Calculations on monoclinic cobalt monosilicide [C2/m] with DFT (PBEsol) yield a B_0 of 213 GPa. In experiments on CoSi (P213), the bulk modulus is 207 GPa.
With PET-OMAD-S (machine-learned potential), we obtain for orthorhombic ordered Hf0.5Ti0.5VGe [Cmcm] a B_0 of 152 GPa.
Calculations on tetragonal TaLaN2O [P4mm] with SevenNet-l3i5+D3(BJ) (machine-learned potential) yield a B_0 of 169 GPa.
With PET-MAD-S 1.6+D3(BJ) (machine-learned potential), we obtain for tetragonal Ca3PBrCl2 [P4/mmm] a B_0 of 42 GPa.
Calculations on RbBrCl2 [R-3m] with DFT-LDA yield a B_0 of 21 GPa.
With PET-OMat-S (machine-learned potential), we obtain for rhombohedral WTi3HfC5 [R3m] a B_0 of 264 GPa.
With MACE-MPA-0 (machine-learned potential), we obtain for Cd6HgTe7 [R3m] a B_0 of 33 GPa.
With DFT-LDA, we obtain for Cd3PbSe4 [Pm-3m] a B_0 of 72 GPa.
Calculations on tetragonal Rh2Nb [I4/mmm] with HSE06 hybrid DFT yield a B_0 of 243 GPa.
Calculations on rhombohedral ordered BaIn0.5Al0.5 [R3m] with PET-OMat-S (machine-learned potential) yield a B_0 of 8 GPa.
With MACE-MPA-0 (machine-learned potential), we obtain for orthorhombic ordered In1.5Ga0.5PBi [Amm2] a B_0 of 45 GPa.
With MACE-MPA-0 (machine-learned potential), we obtain for monoclinic BiSbSe3 [Cm] a B_0 of 17 GPa.
With DFT (PBEsol), we obtain for orthorhombic MgAs2 [Cmce] (with the lattice vectors of MgP2) a B_0 of 107 GPa.
With r2SCAN meta-GGA, we obtain for hexagonal Ni2B3 [P63/mmc] a B_0 of 242 GPa.
Calculations on orthorhombic Ni2Co3AgTa2 [Cmmm] with DFT (PBEsol) yield a B_0 of 233 GPa.
Calculations on trigonal VLiSe2 [P-3m1] (at 4 GPa) with PET-OMat-S (machine-learned potential) yield a B_0 of 63 GPa.
With SevenNet-l3i5 (machine-learned potential), we obtain for hexagonal AlZr4SiC2 [P-6m2] a B_0 of 133 GPa.
With r2SCAN meta-GGA, we obtain for Sc3Ag2In [P4/mmm] a B_0 of 83 GPa.
With r2SCAN meta-GGA, we obtain for K2TeO4 [I4/mmm] (on the lattice of Rb2TeO4) a B_0 of 26 GPa.
Calculations on tetragonal ordered Ti0.5Hf2.5Ta2 [P4/mmm] with PET-OMat-S (machine-learned potential) yield a B_0 of 114 GPa.
With N12, we obtain for cubic Y3SiN [Pm-3m] a B_0 of 111 GPa.
Calculations on PtSbSe [P213] with DFT (PBEsol) yield a B_0 of 115 GPa.
With PET-MAD-S 1.6 (machine-learned potential), we obtain for hexagonal ZrHfSiP [P-6m2] a B_0 of 129 GPa.
With WC, we obtain for tetragonal TiLi4S4 [I-42m] a B_0 of 25 GPa.